- CsCl-type iron monosilicide, Fe-site Re, 1-in-16 replacement: PBEsol density of states within about 0.4 eV of the Fermi level 0.292 states/eV per atom
- Mn3Ge (Pm-3n): r²SCAN (remark: doubtful) bulk modulus 87 GPa; vs experiment: Mn3Ge (hexagonal kagome, antiferromagnetic, P63/mmc): bulk modulus 65.9 GPa (single crystal, 300 K, resonant ultrasound spectroscopy)
- Al5PAsSb3 (R3m): MACE-MPA-0 (machine-learned potential) formation energy -0.3 eV per atom
- trigonal ordered Mg₀.₃₇₅Cd₀.₂₅Zn₀.₃₇₅O (P3m1, no. 156), neutral O vacancy (site 6 of 8), 64-atom simulation cell: PBE0-1/3 calculated widest gap near the Fermi level 2.269 eV, calculated gap between filled and empty levels 2.269 eV
- (010)-oriented orthorhombic MgPd₂ surface (Pnma, no. 62), 8.2-Å-thick slab: PBEsol density of states within about 0.2 eV of the Fermi level 0.340 states/eV per atom
- triclinic RhSi₃As₂ (P1, no. 1), Rh-site Ni (site 1 of 2), 1-in-6 replacement: HSE06 (remark: doubtful: it includes the strain energy of another functional's geometry) substitution energy 1.9 eV
- orthorhombic cadmium telluride (Pnma, no. 62): HSE06 calculated smallest direct gap 1.701 eV; vs experiment: CdTe (F-43m): band gap 1.5 eV (bulk)
- (100)-oriented tetragonal nickel antimonate surface (P4₂/mnm, no. 136), 7.0-Å-thick slab: PBEsol largest spin moment on one atom 1.545 μB
- monoclinic PtCdAg₃ (Cm, no. 8): r²SCAN volume 17 Å³ per atom
- monoclinic ordered In₀.₆₂₅Ga₀.₃₇₅As (Pm, no. 6), neutral In vacancy (site 4 of 5), 32-atom simulation cell: r²SCAN mean outward shift of the defect site's first shell of neighbours -0.158 Å, largest shift of a host atom 0.297 Å
- (010)-oriented monoclinic ordered In₀.₂₅Al₀.₇₅As₀.₇₅Sb₀.₂₅ surface (Cm, no. 8), 6.3-Å-thick slab: r²SCAN calculated smallest direct gap 0.663 eV
- trigonal IrCoCu₂Al₆ (P3m1, no. 156), Ir-site Pt, 1-in-4 replacement: SevenNet-l3i5 (machine-learned potential) substitution energy -0.2 eV